DFT results

- orthorhombic Rb2MgHF3 (Immm, #71), (100)-oriented surface, 4.0 Å thin film: r2SCAN+rVV10 ionization potential 4.60 eV
- orthorhombic Cs2TiSb2 (Ibam, #72): PBEsol0 calculated widest gap near the Fermi level 1.191 eV, calculated gap between filled and empty levels 1.191 eV
- Pb5Sn2Se7 (C2/m), I substituting for Se (site 4 of 4), 1 in 14: r²SCAN lattice constant a 7.595 Å, lattice constant c 4.404 Å, mean distance from the doped site to its 6 nearest neighbours 3.342 Å, change in volume per atom 3.126 %
- TiHfTaSe6 (P3m1), neutral Ta interstitial, 36-atom cell, from the pure elements: r²SCAN (remark: doubtful: it includes the strain energy of another functional's geometry) formation energy -0.60 eV
- hexagonal Zr3Co2Ga4 (P-6, #174), Ir on the Co site (IrCo) (next to 3 Ga and 6 Zr), 1 of 6 replaced: mBEEF density of states within about 0.4 eV of the Fermi level 0.486 states/eV per atom
- monoclinic MgLaCu2Si2 (C2/m, #12): HSEsol density of states within about 0.4 eV of the Fermi level 0.294 states/eV per atom
- monoclinic Ag2CdGeSe3Te (Cm, #8), (010)-oriented surface, 8.4 Å thin film: GGA-PBEsol surface energy 0.35 J/m2
- tetragonal Ti5CN4 (I4/mmm, #139), (110)-oriented surface, 4.2 Å thin film: r2SCAN+rVV10 surface energy 1.91 J/m2
- Y5Pd4In (P4/mmm), (110) surface, 7.4 Å film: r2SCAN+SOC (remark: doubtful: it includes the strain energy of another functional's geometry) surface energy 1.10 J/m2
- tetragonal UCu2Ge2 (I4/mmm, #139), (100)-oriented surface, 6.0 Å thin film: r²SCAN surface energy 1.58 J/m2
- orthorhombic Ge3SeS2 (Ima2, #46): PET-MAD-S 1.6 (machine-learned potential) (remark: doubtful: it includes the strain energy of another functional's geometry) energy of mixing from GeS and GeSe in the Amm2 structure 2.247 meV/atom
- rhombohedral NbS2H (R3m, #160), two-dimensional structure, 1L: HSE06+D3 ionization potential 7.20 eV
- monoclinic InGa2As3 (C2, #5), (100)-oriented surface, 6.1 Å thin film: r²SCAN ionization potential 5.12 eV
- tetragonal EuZn2Ge2 (I4/mmm, #139): GGA-PBEsol magnetic moment 1.39 μB/atom [experiment: saturation moment per atom 1.32 μB (powder, in a saturating field, 2 K, magnetization at 5.5 T)]
- orthorhombic Hf2Cu3Ga (Fmmm, #69), neutral Ga-on-Hf antisite (GaHf) (next to 10 Cu, 2 Ga and 2 Hf), cell size N_atoms = 36: BEEF-vdW density of states within about 0.4 eV of the Fermi level 0.650 states/eV per atom
- monoclinic SnTaO3 (C2, #5), (100)-oriented surface, 7.7 Å thin film: HSE12 ionization potential 6.03 eV
- Au5Ag4In2 (Pbam), neutral Au-on-In antisite, 44-atom cell, from the pure elements: GGA-PBEsol formation energy 0.16 eV
- Ti3VTe6 (R-3), Hf substituting for Ti (6-fold site), 1 in 12: PBEsol+DMFT largest lasting moment of a d shell in the paramagnet 2.331 μB, largest instantaneous moment of a d shell 2.741 μB
- orthorhombic ferroferric oxide (Amm2, #38), Ca on the Fe site (CaFe) (site 1 of 2), 1 of 18 replaced: r²SCAN substitution energy -3.81 eV
- tetragonal Ba2RhIr3Sn4 (P-4m2, #115), neutral missing Sn atom (VSn) (site 3 of 3), 30 atoms per supercell, pure elements as reference: LDA (remark: doubtful: it includes the strain energy of another functional's geometry) formation energy 3.79 eV
- rhombohedral Ti8CN4 (R-3m, #166), neutral missing Ti atom (VTi) (4-fold site), 26 atoms per supercell, pure elements as reference: MACE-MPA-0 (machine-learned potential) formation energy 3.98 eV
- SrYSb (I4/mmm), (001) surface, 8.6 Å film: LDA density of states within about 0.2 eV of the Fermi level 0.990 states/eV per atom
- Cr3Si (Pm-3n), Pt substituting for Si, 1 in 8: GGA-PBEsol density of states within about 0.4 eV of the Fermi level 0.719 states/eV per atom
- orthorhombic Ag3PSe4 (Pmn21, #31): MACE-MPA-0 (machine-learned potential) formation energy -0.12 eV/atom
- A-type yttria, As on the O site (AsO) (4-fold site), 3.7% As doping: r²SCAN calculated widest gap near the Fermi level 3.070 eV, calculated gap between filled and empty levels 0.000 eV [experiment: undoped Y2O3 (Ia-3): band gap 5.6 eV (approximate value)]
- Pt5Sn (C2/m), neutral Pt vacancy (site 3 of 3), 36-atom cell: GGA-PBEsol density of states within about 0.4 eV of the Fermi level 0.781 states/eV per atom
- delafossite YCuO2 (R-3m, #166), Hf on the Cu site (HfCu), 1 of 7 replaced: HLE17 net spin moment of the cell 0.999 μB, largest spin moment on one atom 0.608 μB
- rhombohedral neptunyl fluoride (R-3m, #166), two-dimensional structure, 2 ML: r2SCAN+D3(BJ) (remark: doubtful) work function 7.43 eV
- tetragonal Pt8Al (I4/mmm, #139), (100)-oriented surface, 4.1 Å thin film: GGA-PBEsol density of states within about 0.2 eV of the Fermi level 1.994 states/eV per atom
- orthorhombic YCoGe2 (Cmcm, #63): GGA-PBEsol volume 17.2 Å³/atom
- tetragonal Hf2CrN3 (I4/mmm, #139), (001)-oriented surface, 19.7 Å thin film: HSE06 (remark: doubtful) work function 1.71 eV
- tetragonal Ti2RhPtCu2Al2 (P-4m2, #115), Ga on the Pt site (GaPt), 1 of 4 replaced: vdW-DF-C09 density of states within about 0.4 eV of the Fermi level 0.509 states/eV per atom